How well do first-principles methods describe LaCrAsO (P4/nmm)?

Volume
- calculated, DFT (r2SCAN): 18.9 Å³/atom
- measured: 18.34 Å³/atom (300 K, diffraction)

Resistivity at 300 K
- calculated, DFT-PBEsol: 91 μΩ cm
- measured: 3800 μΩ cm (polycrystal, 300 K, four-probe)